Compound  Symmetry  Functional  Result  experiment
SrSeO4  I41/amd  HSE06  calculated minimum vertical gap between the valence and conduction bands 5.86 eV; calculated band gap with SOC 5.86 eV  -
KNaHfCl₆  P3̄1c  r2SCAN+rVV10  calculated minimum vertical gap between the valence and conduction bands 4.83 eV; calculated band gap with SOC 4.73 eV  -
LaZrO2N  Pnma  GW (G0W0 from r2SCAN)  calculated minimum vertical gap between the valence and conduction bands 3.07 eV; quasiparticle renormalization factor Z at the VBM 0.76; Z_CBM 0.81; calculated band gap with SOC 3.07 eV; calculated min. direct gap (incl. SOC) 3.07 eV  band gap = 2.8 eV
Ba3Lu2UO9  P-3m1  HSE06  calculated minimum vertical gap between the valence and conduction bands 3.49 eV; calculated band gap with SOC 3.35 eV; calculated min. direct gap (incl. SOC) 3.35 eV  -